- FeSi-type ruthenium monosilicide (space group P2$_{1}$3, no. 198): GGA-PBE mean atomic volume 13.3 Å³/atom
- nickel oxide (space group R$\bar{3}$m, no. 166), +2.4% biaxial strain in the (11-20) plane: rigid-ion Morse (force field) mean atomic volume 9.5 Å³/atom [expt.: unstrained NiO (Fm-3m): volume = 9.08 Å³/atom (diffraction)]
- GaCo$_{3}$Fe$_{2}$ (space group P4/mmm, no. 123), +3% biaxial strain in the (100) plane: GGA-PBEsol mean atomic volume 11.4 Å³/atom
- Cu$_{3}$AsS$_{4}$ (space group Pmn2$_{1}$, no. 31), +1.5% biaxial strain in the (001) plane: PBE+D3(BJ) mean atomic volume 18.5 Å³/atom [expt.: unstrained Cu3AsS4 (Pmn21): volume = 18.37 Å³/atom (diffraction)]
- Fe3Pt (space group Pm-3m): EAM (force field) mean atomic volume 11.9 Å³/atom
- PbGeCO (space group P3m1, no. 156): GGA-PBEsol mean atomic volume 16.3 Å³/atom
- Ag$_{6}$Cl$_{5}$I (space group Cmmm, no. 65): GGA-PBEsol mean atomic volume 21.5 Å³/atom
- Al$_{3}$PtRu$_{4}$Ti$_{2}$ (space group R3m, no. 160), +1.5% uniaxial strain along [0001]: r2SCAN+rVV10 mean atomic volume 13.9 Å³/atom
- B2 RuSc: r²SCAN mean atomic volume 16.4 Å³/atom [expt.: volume = 16.43 Å³/atom (diffraction)]
- BiNaCs$_{2}$F$_{6}$ (space group Fm$\bar{3}$m, no. 225): r²SCAN mean atomic volume 19.1 Å³/atom [expt.: volume = 19.40 Å³/atom (diffraction)]
- Ag3CuAl8 (space group C222): GGA-PBE mean atomic volume 17.2 Å³/atom
- NiPtTe$_{2}$ (space group R3m, no. 160), -0.8% biaxial strain in the (0001) plane: GGA-PBEsol mean atomic volume 20.6 Å³/atom
- ordered Ga$_{0.6}$Al$_{0.4}$As (space group R3m, no. 160): SevenNet-0 (machine-learned potential) mean atomic volume 23.7 Å³/atom
- palladium silicide (space group P6$_{3}$/mmc, no. 194), at 3 GPa: r²SCAN mean atomic volume 13.9 Å³/atom [expt.: Pd2Si (P-62m) at ambient pressure: volume = 13.94 Å³/atom (diffraction)]
- GaTlZnO$_{4}$ (space group R3m, no. 160), +0.75% biaxial strain in the (10-10) plane: PET-MAD-S 1.6+D3(BJ) (machine-learned potential) mean atomic volume 12.2 Å³/atom
- Zn$_{2}$ScSe$_{3}$F (space group P$\bar{6}$m2, no. 187), at 2 GPa: PET-OMAD-S (machine-learned potential) mean atomic volume 16.8 Å³/atom
- CuAu-ordered In$_{0.5}$Ga$_{0.5}$Sb: DFT-LDA mean atomic volume 31.1 Å³/atom
- MnGa2SiO6 (space group P-6m2), at 9 GPa: GGA-PBEsol mean atomic volume 9.9 Å³/atom
- MoZrTi$_{2}$C$_{4}$ (space group C2/m, no. 12), -0.5% biaxial strain in the (001) plane: PET-MAD-S 1.6 (machine-learned potential) mean atomic volume 10.8 Å³/atom
- Re2MoO9 (space group P4/mmm), -3% uniaxial strain along [110]: GGA-PBE mean atomic volume 13.6 Å³/atom
- Li3SbS4 (space group I-43m): GGA-PBEsol mean atomic volume 19.1 Å³/atom
- Sr2TiMnO6 (space group Fm-3m), +1.2% biaxial strain in the (001) plane: DFT-LDA mean atomic volume 11.1 Å³/atom
- Ti3CN2 (space group P-3m1), +1% biaxial strain in the (0001) plane: GGA-PBE mean atomic volume 9.9 Å³/atom
- Cu$_{2}$Sb$_{3}$Sn (space group Amm2, no. 38), at 1.5 GPa: r²SCAN mean atomic volume 22.5 Å³/atom
- SnRu$_{2}$SrO$_{6}$ (space group P4/mmm, no. 123), at 8 GPa: SevenNet-0 (machine-learned potential) mean atomic volume 12.0 Å³/atom
- NbTaLi$_{2}$O$_{6}$ (space group R3, no. 146), +1.2% uniaxial strain along [11-20]: GGA-PBEsol mean atomic volume 10.6 Å³/atom
- Mo$_{3}$WS$_{5}$Se$_{3}$ (space group Pm, no. 6): GFN1-xTB (tight binding) (remark: doubtful: it relaxed to a cell whose proportions differ from the given one's by over 8%) mean atomic volume 18.3 Å³/atom
- Au$_{3}$Li$_{2}$H$_{6}$ (space group C2/m, no. 12): optB88-vdW mean atomic volume 12.2 Å³/atom
- AlGa$_{2}$N$_{3}$ (space group Imm2, no. 44), +1% uniaxial strain along [010]: r2SCAN+rVV10+SOC mean atomic volume 11.0 Å³/atom
- Al2S3 (space group C2/m): PBE+D3 mean atomic volume 18.7 Å³/atom
- wurtzite gallium phosphide (space group P6$_{3}$mc, no. 186): GGA-PBE mean atomic volume 20.8 Å³/atom [expt.: GaP (F-43m): volume = 20.24 Å³/atom (diffraction)]
- InTiScC (space group P$\bar{6}$m2, no. 187): PET-OMat-S (machine-learned potential) mean atomic volume 16.8 Å³/atom